DFT results

wolframite-type gallium orthotantalate
functional: PET-OMat-S (machine-learned potential)
G_VRH: 82.49 GPa
isotropic Young's modulus in the Voigt–Reuss–Hill (VRH) scheme: 216.7 GPa
Hill-averaged Poisson ratio: 0.313
aggregate compressional wave velocity V_P: 6.192 km s⁻¹
transverse sound velocity v_t of the polycrystalline aggregate: 3.229 km s⁻¹
Debye temperature from elastic wave velocities: 483.5 K

PdTa8 [I4/mmm, #139]
functional: PET-MAD-S 1.6 (machine-learned potential)
G_VRH: 58.03 GPa
isotropic Young's modulus in the Voigt–Reuss–Hill (VRH) scheme: 155.1 GPa
single-crystal elastic constant C11: 215.0 GPa
single-crystal elastic constant C12: 127.3 GPa
single-crystal elastic constant C13: 133.1 GPa
single-crystal elastic constant C33: 208.9 GPa

InO6ScSnSr [R3, #146]
functional: DFT (PBEsol)
G_VRH: 61.02 GPa
isotropic Young's modulus in the Voigt–Reuss–Hill (VRH) scheme: 160.4 GPa
single-crystal elastic constant C11: 251.6 GPa
single-crystal elastic constant C12: 119.9 GPa
single-crystal elastic constant C13: 91.91 GPa

AlPTeSe3 [P1]
functional: MACE-MPA-0+D3(BJ) (machine-learned potential)
G_VRH: 11.91 GPa
isotropic Young's modulus in the Voigt–Reuss–Hill (VRH) scheme: 31.09 GPa
Hill-averaged Poisson ratio: 0.305
aggregate compressional wave velocity V_P: 3.150 km s⁻¹
transverse sound velocity v_t of the polycrystalline aggregate: 1.669 km s⁻¹
Debye temperature from elastic wave velocities: 184.3 K

PtZnZr6 [Pm-3, #200]
functional: MACE-MPA-0 (machine-learned potential)
G_VRH: 36.50 GPa
isotropic Young's modulus in the Voigt–Reuss–Hill (VRH) scheme: 98.23 GPa
single-crystal elastic constant C11: 168.6 GPa
single-crystal elastic constant C12: 74.62 GPa
single-crystal elastic constant C44: 30.80 GPa
Hill-averaged Poisson ratio: 0.345

TaW3 [P2/m, #10]
functional: EAM (force field)
G_VRH: 130.5 GPa
isotropic Young's modulus in the Voigt–Reuss–Hill (VRH) scheme: 338.5 GPa
Hill-averaged Poisson ratio: 0.297
aggregate compressional wave velocity V_P: 4.920 km s⁻¹
transverse sound velocity v_t of the polycrystalline aggregate: 2.644 km s⁻¹
Debye temperature from elastic wave velocities: 346.7 K

La2LiO6Ru [C2/m, #12]
functional: DFT (PBEsol)
remark: not the ground state
G_VRH: 44.01 GPa
isotropic Young's modulus in the Voigt–Reuss–Hill (VRH) scheme: 117.2 GPa
maximum local spin moment: 1.603 μB
Hill-averaged Poisson ratio: 0.332
aggregate compressional wave velocity V_P: 5.085 km s⁻¹
transverse sound velocity v_t of the polycrystalline aggregate: 2.551 km s⁻¹
experiment: La2LiO6Ru (P21/c): ordered moment = 2.2 μB (for Ru, give or take 0.2, by neutron diffraction)

ordered PbSi1.5Ge2.5 [R3m, #160]
functional: PET-OMat-S (machine-learned potential)
G_VRH: 21.35 GPa
isotropic Young's modulus in the Voigt–Reuss–Hill (VRH) scheme: 55.94 GPa
single-crystal elastic constant C11: 81.62 GPa
single-crystal elastic constant C12: 27.48 GPa
single-crystal elastic constant C13: 34.27 GPa
single-crystal elastic constant C33: 87.27 GPa

AlGaS3 [Cmc21, #36]
functional: MACE-MPA-0+D3(BJ) (machine-learned potential)
G_VRH: 24.26 GPa
isotropic Young's modulus in the Voigt–Reuss–Hill (VRH) scheme: 61.70 GPa
Hill-averaged Poisson ratio: 0.272

AgIn2SbTe2 [I-4m2, #119]
functional: rVV10
G_VRH: 13.07 GPa
isotropic Young's modulus in the Voigt–Reuss–Hill (VRH) scheme: 35.16 GPa
single-crystal elastic constant C11: 59.03 GPa
single-crystal elastic constant C12: 22.46 GPa
single-crystal elastic constant C13: 32.41 GPa
single-crystal elastic constant C33: 47.69 GPa

KYRuH6 [F-43m]
functional: N12
G_VRH: 33.85 GPa
isotropic Young's modulus in the Voigt–Reuss–Hill (VRH) scheme: 86.37 GPa
single-crystal elastic constant C11: 127.5 GPa
single-crystal elastic constant C12: 32.63 GPa
single-crystal elastic constant C44: 26.93 GPa

CuNb2Pt [I4/mmm, #139]
functional: PET-OMat-S (machine-learned potential)
G_VRH: 70.77 GPa
isotropic Young's modulus in the Voigt–Reuss–Hill (VRH) scheme: 187.8 GPa
single-crystal elastic constant C11: 226.6 GPa
single-crystal elastic constant C12: 176.5 GPa
single-crystal elastic constant C13: 135.9 GPa
single-crystal elastic constant C33: 276.8 GPa

InSb3Se3Te3 [Pm, #6]
functional: rVV10
G_VRH: 15.72 GPa
isotropic Young's modulus in the Voigt–Reuss–Hill (VRH) scheme: 40.96 GPa
Hill-averaged Poisson ratio: 0.303

ordered KAlSe0.5S1.5 [P1, #1]
functional: PET-MAD-S 1.6 (machine-learned potential)
G_VRH: 6.44 GPa
isotropic Young's modulus in the Voigt–Reuss–Hill (VRH) scheme: 17.12 GPa
highest zone-center phonon frequency of the computed cell: 525.7 cm⁻¹
mixing energy relative to KAlS2 and KAlSe2 in the C2 structure: -2.132 meV/atom
Hill-averaged Poisson ratio: 0.330
aggregate compressional wave velocity V_P: 3.525 km s⁻¹

Al6RuSi2 [P-62m, #189]
functional: PET-OMat-S (machine-learned potential)
G_VRH: 28.51 GPa
isotropic Young's modulus in the Voigt–Reuss–Hill (VRH) scheme: 77.84 GPa
single-crystal elastic constant C11: 160.9 GPa
single-crystal elastic constant C12: 84.59 GPa
single-crystal elastic constant C13: 67.04 GPa
single-crystal elastic constant C33: 121.6 GPa

BeS4Zn3 [P3m1, #156]
functional: PET-OMAD-S+D3(BJ) (machine-learned potential)
G_VRH: 37.59 GPa
isotropic Young's modulus in the Voigt–Reuss–Hill (VRH) scheme: 98.36 GPa
single-crystal elastic constant C11: 133.9 GPa
single-crystal elastic constant C12: 62.75 GPa
single-crystal elastic constant C13: 51.65 GPa
single-crystal elastic constant C33: 171.8 GPa

Ti4TaC4 [I4/m]
functional: MACE-MPA-0 (machine-learned potential)
G_VRH: 163.7 GPa
isotropic Young's modulus in the Voigt–Reuss–Hill (VRH) scheme: 403.5 GPa
single-crystal elastic constant C11: 487.0 GPa
single-crystal elastic constant C12: 125.6 GPa
single-crystal elastic constant C13: 132.3 GPa
single-crystal elastic constant C33: 508.2 GPa

AgNaSiTe4Zn [I-4, #82]
functional: PET-OMat-S (machine-learned potential)
G_VRH: 8.60 GPa
isotropic Young's modulus in the Voigt–Reuss–Hill (VRH) scheme: 23.64 GPa
single-crystal elastic constant C11: 46.45 GPa
single-crystal elastic constant C12: 28.22 GPa
single-crystal elastic constant C13: 27.50 GPa
single-crystal elastic constant C33: 31.98 GPa

BaNaO6ScW [F-43m, #216]
functional: DFT (PBEsol)
G_VRH: 88.51 GPa
isotropic Young's modulus in the Voigt–Reuss–Hill (VRH) scheme: 224.4 GPa
single-crystal elastic constant C11: 315.3 GPa
single-crystal elastic constant C12: 83.54 GPa
single-crystal elastic constant C44: 73.83 GPa

GeO9Si3Sn [C2, #5]
functional: MACE-MPA-0 (machine-learned potential)
G_VRH: 34.89 GPa
isotropic Young's modulus in the Voigt–Reuss–Hill (VRH) scheme: 92.87 GPa
highest zone-center phonon frequency of the computed cell: 1045 cm⁻¹
mixing energy relative to SnGe4O9 and SnSi4O9 in the C2 structure: -28.15 meV/atom
Hill-averaged Poisson ratio: 0.331
aggregate compressional wave velocity V_P: 5.793 km s⁻¹

Cs3LiMoWO8 [P3m1]
functional: DFT (PBEsol)
G_VRH: 7.52 GPa
isotropic Young's modulus in the Voigt–Reuss–Hill (VRH) scheme: 20.08 GPa
single-crystal elastic constant C11: 44.85 GPa
single-crystal elastic constant C12: 21.03 GPa
single-crystal elastic constant C13: 5.65 GPa

AlNb2W [P4/mmm, #123]
functional: PET-OMAD-S (machine-learned potential)
G_VRH: 71.12 GPa
isotropic Young's modulus in the Voigt–Reuss–Hill (VRH) scheme: 187.7 GPa
single-crystal elastic constant C11: 256.4 GPa
single-crystal elastic constant C12: 151.2 GPa
single-crystal elastic constant C13: 126.6 GPa
single-crystal elastic constant C33: 240.7 GPa

AsC2GaTa4 [P-6m2, #187]
functional: MACE-MPA-0 (machine-learned potential)
G_VRH: 104.6 GPa
isotropic Young's modulus in the Voigt–Reuss–Hill (VRH) scheme: 268.9 GPa
single-crystal elastic constant C11: 357.1 GPa
single-crystal elastic constant C12: 136.1 GPa
single-crystal elastic constant C13: 154.9 GPa
single-crystal elastic constant C33: 278.5 GPa

NiRuY2 [P4/mmm, #123]
functional: MACE-MPA-0 (machine-learned potential)
G_VRH: 43.41 GPa
isotropic Young's modulus in the Voigt–Reuss–Hill (VRH) scheme: 112.4 GPa
single-crystal elastic constant C11: 168.8 GPa
single-crystal elastic constant C12: 49.30 GPa
single-crystal elastic constant C13: 54.19 GPa
single-crystal elastic constant C33: 165.3 GPa

AgBr4Cs3 [Pm-3m, #221]
functional: DFT (PBEsol)
G_VRH: 6.15 GPa
isotropic Young's modulus in the Voigt–Reuss–Hill (VRH) scheme: 16.32 GPa
highest zone-center phonon frequency of the computed cell: 107.8 cm⁻¹
Hill-averaged Poisson ratio: 0.327
aggregate compressional wave velocity V_P: 2.391 km s⁻¹
transverse sound velocity v_t of the polycrystalline aggregate: 1.211 km s⁻¹

AlMoN2 [P3m1, #156]
functional: PET-MAD-S 1.6 (machine-learned potential)
G_VRH: 117.5 GPa
isotropic Young's modulus in the Voigt–Reuss–Hill (VRH) scheme: 304.0 GPa
single-crystal elastic constant C11: 407.9 GPa
single-crystal elastic constant C12: 164.5 GPa
single-crystal elastic constant C13: 128.1 GPa
single-crystal elastic constant C33: 562.8 GPa

zinc-blende GaN [F-43m]
functional: r2SCAN meta-GGA
G_VRH: 114.2 GPa
isotropic Young's modulus in the Voigt–Reuss–Hill (VRH) scheme: 287.0 GPa
single-crystal elastic constant C11: 285.9 GPa
single-crystal elastic constant C12: 152.1 GPa
single-crystal elastic constant C44: 163.3 GPa
Hill-averaged Poisson ratio: 0.257
experiment: C11 = 285 GPa (4.7 K, picosecond acoustics); GaN (F-43m): Young's modulus = 293 GPa (film, Berkovich nanoindentation), C12 = 149 GPa (film, 515 nm, 295 K, surface Brillouin scattering), C44 = 157.7 GPa (film, 515 nm, 295 K, surface Brillouin scattering); GaN (P63mc): Poisson's ratio = 0.23 (biaxial strain, survey of literature data, x-ray lattice strain); GaN (hexagonal, P63mc): shear modulus = 121 GPa (Voigt average of measured single-crystal stiffnesses)

PtTi2 [I4/mmm, #139]
functional: PET-OMAD-S (machine-learned potential)
G_VRH: 72.52 GPa
isotropic Young's modulus in the Voigt–Reuss–Hill (VRH) scheme: 188.5 GPa
single-crystal elastic constant C11: 219.4 GPa
single-crystal elastic constant C12: 146.7 GPa
single-crystal elastic constant C13: 111.9 GPa
single-crystal elastic constant C33: 232.0 GPa

CdPb4Se5 [R-3m, #166]
functional: DFT (PBEsol)
G_VRH: 24.41 GPa
isotropic Young's modulus in the Voigt–Reuss–Hill (VRH) scheme: 64.08 GPa
single-crystal elastic constant C11: 85.93 GPa
single-crystal elastic constant C12: 40.68 GPa
single-crystal elastic constant C13: 44.92 GPa

delafossite silver aluminium oxide [R-3m, #166], under 12 GPa pressure
functional: PET-OMAD-S (machine-learned potential)
G_VRH: 60.47 GPa
isotropic Young's modulus in the Voigt–Reuss–Hill (VRH) scheme: 166.2 GPa
single-crystal elastic constant C11: 377.4 GPa
single-crystal elastic constant C12: 120.0 GPa
single-crystal elastic constant C13: 105.1 GPa
single-crystal elastic constant C33: 606.1 GPa

BrCl3F4Rb2Sc2 [I4mm, #107]
functional: HSE06 hybrid DFT
G_VRH: 22.20 GPa
isotropic Young's modulus in the Voigt–Reuss–Hill (VRH) scheme: 56.59 GPa
highest zone-center phonon frequency of the computed cell: 562.8 cm⁻¹
mixing energy relative to RbScF2Cl2 and RbScF2Br2 in the P4/mmm structure: 1.829 meV/atom
Hill-averaged Poisson ratio: 0.275
aggregate compressional wave velocity V_P: 4.866 km s⁻¹

Ba2ZnAgN [P4/mmm]
functional: SevenNet-0 (machine-learned potential)
G_VRH: 17.71 GPa
isotropic Young's modulus in the Voigt–Reuss–Hill (VRH) scheme: 46.36 GPa
single-crystal elastic constant C11: 60.98 GPa
single-crystal elastic constant C12: 19.88 GPa
single-crystal elastic constant C13: 30.15 GPa
single-crystal elastic constant C33: 92.83 GPa